Computed values

| Crystal | Symmetry | Case | expt. | Method | Remark | Result |
|---|---|---|---|---|---|---|
| SnGe2N4 | Imma | neutral Sn-on-Ge antisite (6-fold site), 28-atom cell, from the pure elements | - | LDA | doubtful: it includes the strain energy of another functional's geometry | energy of formation 0.32 eV |
| Ga3AlN4 | P-43m | neutral Ga-on-Al antisite, 32-atom cell, from the pure elements | - | LDA | doubtful: it includes the strain energy of another functional's geometry | energy of formation 1.85 eV |
| MoAl12 | Im-3, #204 | - | - | PBE | - | V/N 16.8 Å3/atom |
| WSSe | P-3m1, #164 | two-dimensional (2D) nanosheet, 4 layers | - | MACE-MPA-0+D3(BJ) (machine-learned potential) | - | cleaving energy 0.48 J/m² |
| (110)-oriented Fe2CoAl surface | P4/mmm, #123 | 7.7 Å film | - | PBEsol | - | mean NN distance 2.391 Å; slab thickness between the outermost nuclei 6.093 Å; shortest nearest-neighbor distance 2.343 Å |
| HfSnS2Se2 | P3m1, #156 | sulfur-site antimony (next to 3 Hf), 1 in 8 | - | r2SCAN+rVV10 | doubtful: it includes the strain energy of another functional's geometry | energy of substitution 3.51 eV |
| ordered In0.5Al0.5P | P3m1, #156 | neutral missing aluminum atom, 36-atom cell | In0.5Al0.5P (alloy, F-43m): smallest direct gap = 2.61 eV (film, 6e+17 carriers per cm³, p-type cladding layer in laser structure, photoreflectance) | PBEsol | - | calculated maximum gap around the Fermi energy 1.347 eV; calculated energy gap between occupied and unoccupied states 0.000 eV |
| NaMo3S3 | P63/m | (0001) surface, 4.4 Å film | - | LDA | - | conduction band minimum below the vacuum level 4.38 eV |
| Pb3SSe2 | I4/mmm | As substituting for Se, 1 in 10 | - | PET-OMAD-S (machine-learned potential) | - | energy of substitution 1.24 eV |
| InGa4Al2Sb7 | Cm, #8 | neutral missing antimony atom (site 7 of 7), 42-atom cell, from the pure elements | - | TPSS | doubtful: it includes the strain energy of another functional's geometry | energy of formation 2.41 eV |
| AgMg2 | P63/mmc | - | - | PET-OMAD-S (machine-learned potential) | - | elastic stiffness constant C44 1.85 GPa; frequency of the highest optical mode at Γ in the computed cell 454.7 1/cm; Poisson's ratio (Voigt–Reuss–Hill average) 0.398 |
| TiO2(B) | C2/m | (001) surface, 6.3 Å film | TiO2 (TiO2 (B), C2/m): band gap = 3.0 eV (n-type) | PBEsol | - | calculated energy gap 2.46 eV |
| ordered BeBr1.5Cl0.5 | Cm, #8 | - | - | PBE+D3(BJ) | - | static dielectric constant κ 3.9 |
| rock-salt HfN | - | - | shear modulus = 202 GPa (cubic), Young's modulus = 464 GPa (NaCl type), C11 = 679 GPa (295 K, neutron scattering), C12 = 119 GPa (295 K, neutron scattering), C44 = 150 GPa (295 K, neutron scattering), Poisson's ratio = 0.25 (cubic) | PET-MAD-S 1.6 (machine-learned potential) | - | modulus of rigidity (Hill average) 130.4 GPa; VRH Young's modulus 329.5 GPa; elastic stiffness constant C11 536.7 GPa; elastic stiffness constant C12 79.65 GPa; elastic stiffness constant C44 87.94 GPa; Poisson's ratio (Voigt–Reuss–Hill average) 0.263 |
| (110)-oriented GaAs surface | - | 4.0 Å film | surface energy = 0.86 J/m² (zinc-blende, (110) face) | revTPSS | doubtful: it includes the strain energy of another functional's geometry | surface energy σ 0.49 J/m² |
| ZrSn3S8 | R-3m, #166 | tin-site gallium, 8.33% Ga | - | PBEsol | - | lattice parameter a 7.267 Å; unit-cell parameter c 17.97 Å; doped-site bond distance d_avg, averaged over the 6 nearest neighbours 2.490 Å; volume change per atom -1.040 % |
| TiSnSe4 | Imma | (110) surface, 5.2 Å film | - | PBE | - | conduction band minimum below the vacuum level 5.08 eV |
| (110)-oriented RuCuAl2 surface | Cmme, #67 | 4.3 Å film | - | PBE | - | work function φ 4.64 eV |
| TaW2NbC3 | Cm, #8 | - | - | PET-OMat-S (machine-learned potential) | - | energy relative to the composition-weighted average of Ta3NbC3 and W3NbC3 in their R3m forms -7.738 meV/atom |
| Pt | - | neutral interstitial nitrogen atom, 27-atom cell | - | PBEsol | - | density of electronic states g(E) within roughly 0.4 eV on either side of the Fermi level 1.231 states/eV per atom |
| (100)-oriented LaRhSi3 surface | I4mm, #107 | 6.4 Å film | - | PBE | - | surface energy σ 1.14 J/m² |
| Zn4Si3GeN8 | P1 | neutral N vacancy (site 2 of 8), 32-atom cell | - | r2SCAN0 | - | calculated energy gap between occupied and unoccupied states 2.198 eV; total spin moment per cell 1 μB; highest spin magnetic moment among all atomic sites 0.167 μB |
| hexagonal GaTe | P63/mmc | sheet, 2 layers | - | r2SCAN+D3(BJ) | - | conduction band minimum below the vacuum level 3.93 eV |
| WMo | Cmmm | (100) surface, 4.7 Å film | - | PET-OMat-S (machine-learned potential) | - | surface energy σ 3.54 J/m² |
| Cd2ZnTe3 | P3m1 | (11-20) surface, 4.6 Å film | - | HSE06@PBE | - | calculated lowest direct bandgap 2.722 eV |
| K4ZnAs2 | R-3m, #166 | - | - | rev-vdW-DF2 | - | formation energy per atom -0.46 eV atom⁻¹ |
| Li7AgAuN3 | R3m | - | - | PET-MAD-S 1.6 (machine-learned potential) | - | formation energy per atom -0.35 eV atom⁻¹ |
| WMo3S3Te5 | Cm, #8 | neutral missing molybdenum atom (site 1 of 3), 24-atom cell, from the pure elements | - | r2SCAN+rVV10 | - | energy of formation 3.95 eV |
| MgCdZn2O4 | Amm2 | - | - | MACE-MPA-0 (machine-learned potential) | - | modulus of rigidity (Hill average) 26.77 GPa; VRH Young's modulus 73.50 GPa; frequency of the highest optical mode at Γ in the computed cell 548.8 1/cm; energy relative to the composition-weighted average of MgZnO2 and CdZnO2 in their Cmmm forms 16.45 meV/atom; Poisson's ratio (Voigt–Reuss–Hill average) 0.373; longitudinal sound velocity v_l (polycrystalline) 5.197 km/s |
| Sc2Ge2S5 | P-3m1, #164 | - | - | vdW-DF-cx | - | formation energy per atom -1.37 eV atom⁻¹ |
| Pb2Mg4I11Br | Pm, #6 | - | - | PBEsol+D3(BJ) | doubtful | m_e* 0.59 mₑ |
| ScInO3 | R3c | (11-20) surface, 10.7 Å film | - | vdW-DF-cx | - | VBM depth below vacuum 6.48 eV |